Calculations on tetragonal InAlSb2 (P-4m2, tetragonal) (under biaxial strain of -2.25% in the (001) plane) with RPBE+D3 yield a lowest Γ-point phonon frequency excluding acoustic modes (imaginary reported as negative) of 43.85 1/cm.
With PET-MAD-S 1.6 (machine-learned potential), we obtain for rhombohedral ZnGeTi2O6 (R3, rhombohedral) (under biaxial strain of -3% in the (0001) plane) an atomic volume of 10.8 Å3/atom.
Calculations on tetragonal LiAgSe (P4/nmm, tetragonal) (under biaxial strain of -2% in the (001) plane) with MACE-MPA-0 (machine-learned potential) yield a ΔE vs. the undeformed cell of 3.695 meV/atom and a mean biaxial stress (tension positive) of -1.641 GPa.
Calculations on hexagonal MnAl3BC2 (P63/mmc, hexagonal) with PBE yield a lattice parameter along the a axis of 3.381 Å and a lattice parameter c of 16.07 Å.
Calculations on Sc6CoTe2 (P-62m) (-1.5% uniaxial strain along [0001]) with PBEsol yield a lattice parameter along the a axis of 7.682 Å, a lattice parameter c of 3.641 Å, a density ρ of 5.211 g cm⁻³, an average nearest-neighbor distance ⟨dNN⟩ of 2.804 Å, a d_min(Co–first shell) of 2.570 Å and a longest Co–X distance (X = first-shell neighbor) of 2.570 Å. Measurements on unstrained Sc6CoTe2 (P-62m) find a = 7.718 Å (polycrystal, 295 K, powder X-ray diffraction).
With SevenNet-0 (machine-learned potential), we obtain for hexagonal cobalt monosilicide (P63/mmc, hexagonal) an atomic volume of 14.3 Å3/atom.
Calculations on hexagonal MoReS4 (P-6m2, hexagonal) with LDA yield an electronic density of states near the Fermi level (within about 0.2 eV) of 0.561 states/eV per atom.
With PBEsol, we obtain for fluorite-type tin dioxide (Fm-3m, cubic) an E_form of -1.53 eV per atom. When SnO2 (tetragonal, P42/mnm) is measured, the formation enthalpy is -580.7 kJ/mol (298 K).
With r²SCAN+D4, we obtain for hexagonal TlGaSeTe (P-6m2, hexagonal) (remark: doubtful: it includes the strain energy of another functional's geometry) an E_form of -0.33 eV per atom.
Calculations on rhombohedral AgCuTa2O6 (R32, rhombohedral) (-1% uniaxial deformation along [0001]) with PET-OMat-S (machine-learned potential) yield an atomic volume of 11.8 Å3/atom.
With HSE06@PBE, we obtain for M'-type yttrium tantalate (initially P2/c) a theoretical minimum direct band gap of 6.371 eV. In experiments on YTaO4 (C2/c), the band gap is 5.0 eV (transmittance).
Calculations on rhombohedral KInS2 (R-3m, rhombohedral) with PBE yield an E_form of -0.94 eV per atom.
With PW91, we obtain for fct iron platinum (under biaxial strain of +1% in the (001) plane, other dimensions fixed) a theoretical energy band gap of 0.00 eV.
With LAK, we obtain for orthorhombic indium vanadate (Cmmm, orthorhombic) (remark: doubtful: it includes the strain energy of another functional's geometry) an E_form of -2.24 eV per atom.
With MEAM (force field), we obtain for hcp yttrium (P63/mmc, hexagonal) (+1.5% uniaxial deformation along [11-20]) an atomic volume of 33.4 Å3/atom. Experiment gives unstrained Y (P63/mmc) a volume of 33.01 Å³/atom (diffraction).
Calculations on C15 TaV2 (+1.5% uniaxial deformation along [001]) with PET-MAD-S 1.6 (machine-learned potential) yield a ΔE vs. the undeformed cell of 2.300 meV/atom and a uniaxial normal stress (compression negative) of 3.371 GPa.
With HSE06, we obtain for wurtzite aluminum arsenide a theoretical minimum direct band gap of 2.563 eV. Measurements on AlAs (zincblende, F-43m) find a smallest direct gap of 3.14 eV (300 K, transmission).
Calculations on Sc2CuSnN4 (P-6m2) with PET-OMAD-S (machine-learned potential) yield a lowest Γ-point phonon frequency excluding acoustic modes (imaginary reported as negative) of -163.2 1/cm.
With PET-OMat-S (machine-learned potential), we obtain for monoclinic CdMg3Te4 (Cm, monoclinic) an atomic volume of 35.0 Å3/atom.
Calculations on hexagonal VMoN2 (P-6m2, hexagonal) (under biaxial strain of +1% in the (0001) plane) with MACE-MPA-0 (machine-learned potential) (remark: without LO-TO splitting) yield a top zone-centre optical mode of 556 1/cm.
Calculations on orthorhombic disilicon dinitride oxide (Cmc21, orthorhombic) (under biaxial strain of +1% in the (001) plane) with PBE yield an atomic volume of 12.4 Å3/atom. In experiments on unstrained Si2N2O (Cmc21), the volume is 11.76 Å³/atom (diffraction).
Calculations on orthorhombic Ca2BiNbO6 (Pmm2, orthorhombic) with SevenNet-0 (machine-learned potential) yield a lowest Γ-point phonon frequency excluding acoustic modes (imaginary reported as negative) of -152.5 1/cm.
With PBEsol, we obtain for a sheet of TiPtSe2Te2 (+4% uniaxial strain along a shortest lattice vector, other dimensions held) a theoretical energy band gap of 0.00 eV.
Calculations on orthorhombic Fe3Co4PtPd4 (Pmm2, orthorhombic) (in the Fe3Co4PtNi4 lattice) with LDA yield a magnetic moment per atom of 1.23 μB per atom.